First-principles data

anatase hafnium dioxide (I41/amd)
functional: SevenNet-0+D3(BJ) (machine-learned potential)
lowest optical phonon at the zone centre (negative if imaginary): 105.9 cm⁻¹

CdGeO3 ilmenite (R-3)
functional: DFT-r2SCAN
density: 6.779 g/cm³
mean distance to the nearest neighbour: 1.954 Å
lattice constant a: 5.125 Å
lattice constant c: 15.06 Å
mean distance from the Cd site to its 6 nearest neighbours: 2.341 Å
measured: a = 5.099, c = 14.932 Å (structure refinement); CdGeO3 (diopside type, C2/c): density 5.7 g/cm³ (direct density measurement)

ordered HgS0.6Se0.4 (R3m), (0001)-plane biaxial strain: +1%
functional: DFT-PBEsol
energy relative to the unstrained cell: 1.449 meV/atom
mean in-plane stress, positive in tension: 0.898 GPa

HfSi2N4 (Cc)
functional: DFT-r2SCAN
volume: 10.7 Å³ per atom

Y2ScInN4 (C2/m)
functional: DFT-r2SCAN
electron effective mass: 0.39 electron masses

monostrontium ruthenate (Pnma), (100)-plane biaxial strain: +2.4%
functional: TPSS
density of states within about 0.4 eV of the Fermi level: 0.855 states/eV per atom

CuZnAs (F-43m), (001)-plane biaxial strain: +2%
functional: DFT-PBEsol
volume: 16.5 Å³ per atom

BaSr2Ti3O9 (Cmmm)
functional: MACE-MPA-0 (machine-learned potential)
volume: 12.5 Å³ per atom